formula	space group	system	experimental value	functional	calculated electronic band gap [eV]
PbSbO2I	Cmcm	(100) surface, 5.7 Å film	bulk PbSbO2I (alloy, I4/mmm): band gap 2.48 eV (UV/Vis diffuse reflectance)	HSE06	2.43
Ag6 Hf3 Ti1 Zr2	Cmm2, no. 35	-	-	HSE06	0.00
Ge2 Ir1 La1 Mg1	-	slab model of the (100) surface, about 12 Å thick, with Y for the outermost La	-	HISS	0.00
B1 Mn2(010) slab	Fddd, no. 70	7.1 Å film	bulk B1 Mn2 (phase not stated): band gap 0 eV (a metal, no gap)	PBEsol	0.00